First-principles data

We ran DFT (PBEsol) on Ga at the Si position (GaSi) (next to 2 Nb, 9 Si and 3 Ta) in TaNb<sub>2</sub>Si<sub>6</sub> in No. 21 (substitution level 1/24) and found that its near-Fermi-level density of states (DOS, window half-width ≈ 0.4 eV) is 0.317 states/eV per atom.
We ran WC on Ba<sub>3</sub>Lu<sub>2</sub>O<sub>6</sub> in No. 139 (remark: doubtful) and found that its hole conductivity effective mass (directional harmonic mean) is 1.426 m_0.
When a sheet of MoReS4 in Pmmn (2 layers) is calculated with rev-vdW-DF2, the near-Fermi-level density of states (DOS, window half-width ≈ 0.2 eV) is 0.480 states/eV per atom.
We ran HSE06 hybrid DFT on Sb at the P position (SbP) in CuPS<sub>3</sub> in No. 136 (substitution level 1/8) and found that its calculated largest energy gap near the Fermi level is 1.804 eV and its calculated occupied-unoccupied gap is 1.804 eV. In the lab, undoped CuPS3 (P42/mnm) shows a band gap of 2.2 eV (298 K, UV-vis diffuse reflectance).
We ran HISS on a (110)-oriented surface of PdNi<sub>4</sub> in No. 139 (9.0 Å thick) and found that its work function φ is 4.5 eV.
When a 2D sheet of HgHI in No. 1 (1L) is calculated with PET-OMat-S+D3(BJ) (machine-learned potential), the enthalpy of formation is -0.3 eV atom⁻¹.
We ran BEEF-vdW on a neutral H interstitial in CrCo2Ga in P4/mmm (32-atom cell, from the pure elements) (remark: doubtful: it includes the strain energy of another functional's geometry) and found that its defect formation energy is 0.3 eV.
When neutral S on the Se site (SSe) in SnPtS<sub>3</sub>Se in No. 12 (cell size N<sub>atoms</sub> = 48) is calculated with DSH, the calculated largest energy gap near the Fermi level is 1.825 eV and the calculated occupied-unoccupied gap is 1.825 eV.
We ran DFT (PBEsol) on a (110)-oriented surface of AuGeP<sub>2</sub> in No. 122 (9.8 Å thick) and found that its work function φ is 5.1 eV.
We ran r2SCAN meta-GGA on Lu at the Pd position (LuPd) in δ-Pd<sub>2</sub>Al<sub>3</sub> in No. 164 (substitution level 1/12) and found that its cell length a is 4.264 angstrom, its unit-cell parameter c is 5.251 angstrom, its ⟨d<sub>NN</sub>⟩ (dopant site, 11-fold coordination) is 2.925 angstrom and its ΔV<sub>atom</sub>/V<sub>atom</sub> is 4.088 %.
When Bi at the Sb position (BiSb) (3-fold site) in YSb<sub>4</sub>Te<sub>7</sub> in No. 164 (substitution level 1/12) is calculated with MS1, the near-Fermi-level density of states (DOS, window half-width ≈ 0.4 eV) is 0.382 states/eV per atom.
We ran DFT (PBEsol) on ordered In<sub>0.375</sub>Ga<sub>0.25</sub>Al<sub>0.375</sub>P in No. 6 and found that its bulk elastic modulus is 78 GPa.